Simulation summary

When the Sr-Au-Sn compound SrAuSn3 (I4mm, no. 107) is calculated with DFT (PBEsol), the V/N is 27.2 Å³/atom.

When the titanium niobium nitride TiNbN2 (I41/amd, no. 141) is calculated with DFT (PBEsol), the V/N is 9.9 Å³/atom.

When wurtzite cadmium selenide is calculated with optB86b-vdW, the V/N is 29.1 Å³/atom. As measured, it has a volume of 28.05 Å³/atom (diffraction).

We ran DFT (PBEsol) on the magnesium zirconium oxide Mg2ZrO4 (C2/m, no. 12) and found that its V/N is 12.8 Å³/atom.

When the barium silver gold antimonide Ba2AgAu4Sb3 (P-4m2, no. 115) is calculated with HSE06 hybrid DFT, the V/N is 26.0 Å³/atom.

We ran WC on the Ti-Nb-Mo compound TiNb2Mo5 (I4/mmm, no. 139) and found that its V/N is 15.9 Å³/atom.

When the yttrium niobium boride YNb2B6 (P6/mmm, no. 191) is calculated with OFR2, the V/N is 9.9 Å³/atom.

When the Ir-Al compound IrAl (Pm, no. 6) is calculated with DFT (PBEsol), the V/N is 14.1 Å³/atom.

When B4P2AsSb (R3m, no. 160) (at p = 12 GPa) is calculated with GFN1-xTB (tight binding), the V/N is 12.5 Å³/atom.

When ordered W0.5Mo0.5TiC2 (R3m, no. 160) is calculated with MACE-MPA-0 (machine-learned potential), the V/N is 10.3 Å³/atom.

We ran r²SCAN+SOC on the lithium antimonide Li7Sb (P-6m2, no. 187) and found that its V/N is 19.1 Å³/atom.

When the V-Ni compound V2Ni (Fmmm, no. 69) (biaxial ε∥ = +1%, (010) plane) is calculated with PET-OMat-S (machine-learned potential), the V/N is 12.5 Å³/atom.

When LaAuO2 (R-3m) is calculated with PET-OMAD-S (machine-learned potential), the V/N is 18.9 Å³/atom.

When zinc-blende beryllium oxide is calculated with AFQMC, the V/N is 6.9 Å³/atom. Experiment gives BeO (P63mc) a volume of 6.90 Å³/atom (diffraction).

We ran PET-OMAD-S (machine-learned potential) on the Hf-Rh-Pd-Cu compound HfRhPdCu (Pmmm, no. 47) and found that its V/N is 14.6 Å³/atom.

We ran r2SCAN meta-GGA on Fr5CuO2Te (P4/mmm, no. 123) (biaxial ε∥ = -2%, (110) plane) and found that its V/N is 39.4 Å³/atom.

When the Ti-Ag-Au compound TiAg2Au (Fmmm, no. 69) is calculated with DFT (PBEsol) (remark: doubtful: it relaxed to a cell whose proportions differ from the given one's by over 8%), the V/N is 16.4 Å³/atom.

We ran r2SCAN meta-GGA on the barium iron carbide BaFe2C2 (I4/mmm, no. 139) and found that its V/N is 13.8 Å³/atom.

When the Y-Zn-In compound YZnIn5 (P4/mmm, no. 123) is calculated with PET-OMAD-S (machine-learned potential), the V/N is 23.6 Å³/atom.

We ran SevenNet-l3i5 (machine-learned potential) on ordered In0.6Ga0.4P0.4Sb0.6 (R3m, no. 160) (+1% [0001] uniaxial strain) and found that its V/N is 29.9 Å³/atom.

We ran r²SCAN+D4 on T′-lanthanum cuprate and found that its V/N is 14.2 Å³/atom. In experiments on La2CuO4 (Cmce), the volume is 13.58 Å³/atom (diffraction).

We ran r2SCAN meta-GGA on the hafnium zirconium tantalum nitride HfZrTaN3 (C2/c, no. 15) and found that its V/N is 11.4 Å³/atom.

We ran r²SCAN+D3(BJ)-ATM on ordered ZnAl0.5Ga1.5O4 (R-3m, no. 166) and found that its V/N is 10.0 Å³/atom.

We ran GAM on strontium peroxide (SrO2) (Cmcm, no. 63) (-3% [100] uniaxial strain) and found that its V/N is 17.8 Å³/atom. Experiment gives unstrained SrO2 (I4/mmm) a volume of 13.76 Å³/atom (diffraction).